Benchmark for Pt2Al3 (P-3m1)

### Lattice constant a
| source | value | notes |
|---|---|---|
| HSE06 | 4.215 Å | calculated |
| LDA | 4.174 Å | calculated |
| SCAN | 4.188 Å | calculated |
| PBE | 4.239 Å | calculated |
| PBEsol | 4.203 Å | calculated |
| HSE06+D3 | 4.161 Å | calculated |
| r²SCAN+D4 | 4.199 Å | calculated |
| revTPSS | 4.207 Å | calculated |
| optB88-vdW | 4.227 Å | calculated |
| vdW-DF3-opt2 | 4.213 Å | calculated |
| MS2 | 4.204 Å | calculated |
| BLYP | 4.277 Å | calculated |
| PBE0 | 4.224 Å | calculated |
| r2SCAN | 4.209 Å | calculated |
| measured | 4.208 Å | Ni2Al3 type |
| measured | 4.207 Å | Ni2Al3 type, powder XRD with LaB6 standard |
| measured | 4.209 Å | hexagonal |

### Lattice constant c
| source | value | notes |
|---|---|---|
| LDA | 5.147 Å | calculated |
| HSE06 | 5.159 Å | calculated |
| PBE0 | 5.153 Å | calculated |
| PBE+D3 | 5.186 Å | calculated |
| optB86b-vdW | 5.222 Å | calculated |
| LAK | 5.215 Å | calculated |
| B3LYP | 5.218 Å | calculated |
| PBE | 5.237 Å | calculated |
| PBEsol | 5.184 Å | calculated |
| AM05 | 5.176 Å | calculated |
| r2SCAN | 5.194 Å | calculated |
| BEEF-vdW | 5.256 Å | calculated |
| revTPSS | 5.181 Å | calculated |
| r²SCAN0 | 5.13 Å | calculated |
| measured | 5.173 Å | Ni2Al3 type, powder XRD with LaB6 standard |
| measured | 5.172 Å | Ni2Al3 type |

### Melting point
| source | value | notes |
|---|---|---|
| r2SCAN | 1804 K | calculated |
| measured | 1800 K | thermal analysis |

### Formation energy
| source | value | notes |
|---|---|---|
| HSE06 | -1.164 eV/atom | calculated |
| PBEsol | -0.997 eV/atom | calculated |
| PBE | -0.987 eV/atom | calculated |
| HSE06, corrected for spin-orbit coupling | -1.132 eV/atom | calculated |
| r²SCAN-L | -0.985 eV/atom | calculated |
| HSE06+D3 | -1.109 eV/atom | calculated |
| r²SCAN, corrected for spin-orbit coupling | -1.064 eV/atom | calculated |
| BEEF-vdW, with its ensemble's spread | -0.936 eV/atom | calculated |
| LDA | -1.021 eV/atom | calculated |
| PET-OMat (a learned potential that was trained on PBE), at its own relaxed structure and not DFT's | -0.996 eV/atom | calculated |
| HSEsol | -1.157 eV/atom | calculated |
| r²SCAN+D4 | -1.073 eV/atom | calculated |
| optB88-vdW | -1.03 eV/atom | calculated |
| r2SCAN | -1.088 eV/atom | calculated |
| measured | -475 kJ/mol, or -0.9846 eV/atom | formation enthalpy, quoted from the de Boer and Pretorius compilations |